YZrCoNiSb2 (R3m)
functional: DFT-r2SCAN
bulk elastic modulus: 117 GPa

HfTi₅O₁₂ (hafnium titanium oxide) (Cmmm)
functional: r2SCAN with independent particles and HSE06's gap, at 589 nm
optical birefringence at λ = 589 nm (provided ħω is below the direct bandgap): 0.206
refractive index at 589 nm (for photon energies below the direct gap): 2.47

K₅InS₄ (potassium indium sulfide) (Pbca)
functional: r2SCAN+rVV10
ΔEf: -1.24 eV per atom

Ag2CrF6 (P321)
functional: DFT-r2SCAN
volumetric mass density: 4.92 g cm⁻³
decomposition energy ΔEd (compound minus competing phases): -14 meV atom⁻¹
cohesive energy per atom: 3.72 eV per atom

Tb₃Al intermetallic (R3̄m)
functional: DFT-r2SCAN
remark: 4f moments left out; the magnetic order is undecided
net magnetic moment μ: 0.18 μ_B/atom

Sc4ZrP5 (P63/mmc), (0001) surface
functional: DFT-r2SCAN
E_surf: 1.81 J/m^2

Co₃Ni₂Pt intermetallic (Cmmm)
functional: DFT-r2SCAN
net magnetic moment μ: 1.27 μ_B/atom

Sc₂Cu₃Al₅ intermetallic (Cmc2₁)
functional: DFT-PBEsol
modulus of elasticity in shear: 57 GPa
Young's modulus of elasticity: 145 GPa

CaPt₃O₆ (calcium platinum oxide) (Cmmm)
functional: DFT-r2SCAN
modulus of elasticity in shear: 73 GPa
Young's modulus of elasticity: 195 GPa

TaNbN₂ (tantalum niobium nitride) (Pm), (102̄)-oriented surface
functional: DFT-r2SCAN
E_surf: 2.99 J/m^2

AgMg₄ScS₆ (silver magnesium scandium sulfide) (Fddd)
functional: DFT-r2SCAN
ΔEf: -1.57 eV per atom

half-Heusler CoHfSb
functional: r2SCAN with the gap of HSE06, with independent particles
optical constant k of the film at 365 nm: 2.45
film RI at 365 nm: 4.68

NaAgI2 (R-3m), element: Ag
functional: r2SCAN+rVV10, harmonic
min ω_opt(Γ) (r2SCAN, < 0 if imaginary): 50 cm⁻¹
highest Γ-point phonon frequency without LO-TO splitting (r2SCAN): 154 cm⁻¹
lowest r2SCAN vibrational frequency among modes that double the unit cell (negative for an imaginary mode): 28 cm⁻¹
max. imag. phonon freq. (r2SCAN, listed as negative, 0 if none): 0 cm⁻¹
highest phonon frequency calculated with r2SCAN: 185 cm⁻¹
r²SCAN mean phonon frequency: 81 cm⁻¹

RbTlVO₃ (rubidium thallium vanadium oxide) (P2₁/m)
functional: r2SCAN+U
volumetric mass density: 5.33 g cm⁻³
decomposition energy ΔEd (compound minus competing phases): 85 meV atom⁻¹

RhHg₃ intermetallic (Cmmm)
functional: r2SCAN+rVV10
volumetric mass density: 13.70 g cm⁻³
decomposition energy ΔEd (compound minus competing phases): 79 meV atom⁻¹
cohesive energy per atom: 1.99 eV per atom
density of states at the Fermi energy: 0.35 per eV per atom

Y2Bi2O7 (P21)
functional: DFT-r2SCAN
bulk elastic modulus: 108 GPa

GaSb3O6 (P21)
functional: r2SCAN+rVV10
bulk elastic modulus: 32 GPa

TiNbTe4 (P2/c)
functional: r2SCAN+D4
ΔEf: -0.67 eV per atom

Be₂GeSiN₄ (I4̄2m), temperature: 300, grain: 20
functional: Boltzmann equation in r2SCAN
Tr(κL)/3 at 300 K from DFT (r2SCAN) and the Boltzmann transport equation: 101.68 W m⁻¹ K⁻¹
lowest principal lattice thermal conductivity at 300 K from the phonon Boltzmann equation with r2SCAN force constants: 82.90 W m⁻¹ K⁻¹
ratio of maximum to minimum directional lattice thermal conductivity at 300 K from the Boltzmann transport equation with the r2SCAN functional: 1.34
average phonon broadening relative to mode frequency at 300 K from the BTE with the r2SCAN functional: 0.19 %
off-diagonal fraction κOD/κL at 300 K (BTE, r2SCAN): 0.14 %
direction-averaged κL (r2SCAN, 300 K, 20 nm grains): 15.7 W m⁻¹ K⁻¹

AgTe₂ (silver telluride) (P3̄m1)
functional: r2SCAN+rVV10
volume per atom: 26.2 Å³/atom

Cs4HgGa12Sb6P4 (I-42m)
functional: DFT-r2SCAN
net magnetic moment μ: 0.00 μ_B/atom

triclinic nickel metavanadate
functional: r2SCAN+U
volume per atom: 10.9 Å³/atom
observed: volume = 10.88 Å³/atom (diffraction)

NiPdO2 (I4122)
functional: r2SCAN+U
modulus of elasticity in shear: 41 GPa
Young's modulus of elasticity: 114 GPa

V8O8(CO2)F8 (P-1)
functional: r2SCAN+U
modulus of elasticity in shear: 36 GPa
Young's modulus of elasticity: 97 GPa

HgBe₄Te₄ (mercury beryllium telluride) (R3m)
functional: DFT-r2SCAN
net magnetic moment μ: 0.00 μ_B/atom

HgCd₂ZnSb₄ (mercury cadmium zinc antimonide) (P2₁)
functional: r2SCANh
ΔEf: -0.08 eV per atom

Zr₃TiN₄ (zirconium titanium nitride) (I4/mmm)
functional: DFT-r2SCAN
volumetric mass density: 6.81 g cm⁻³
decomposition energy ΔEd (compound minus competing phases): 60 meV atom⁻¹
cohesive energy per atom: 7.00 eV per atom
density of states at the Fermi energy: 0.38 per eV per atom

FeInO₃ (iron indium oxide) (Pnma), (100)-oriented surface
functional: r2SCAN+U
E_surf: 1.43 J/m^2

Ni₂GeSi (P2₁/m), spin-orbit: if heavy
functional: DFT-r2SCAN
phonon-limited resistivity at 300 K along the most conductive direction (r2SCAN, with any spin-orbit correction): 9.77 micro-ohm cm
r2SCAN electrical resistivity anisotropy ratio (max/min, including any SOC correction): 1.17
ρph(77 K) from Ziman's formula (r2SCAN, with any SOC correction): 1.36 micro-ohm cm
relative increase in electron-phonon resistivity with temperature at 300 K in r²SCAN (spin-orbit correction included, if any): 0.377 % per K
electron transport relaxation time τtr at 300 K (Drude model, r2SCAN, incl. any SOC correction): 17.1 fs
ħω_p (r2SCAN, incl. any SOC correction): 5.27 eV

K₆NaGeVO₈ (P2₁), temperature: 300
functional: DFT-r2SCAN
lattice thermal conductivity along the c axis at 300 K (BTE, r2SCAN): 0.67 W m⁻¹ K⁻¹

Zn5GeAs2S4 (P-4m2)
functional: TASK
calculated Eg^dir − Eg (TASK): 0.00 eV

calcium metatantalate (P3̄)
functional: DFT-r2SCAN
volumetric mass density: 6.91 g cm⁻³
decomposition energy ΔEd (compound minus competing phases): 45 meV atom⁻¹
cohesive energy per atom: 7.11 eV per atom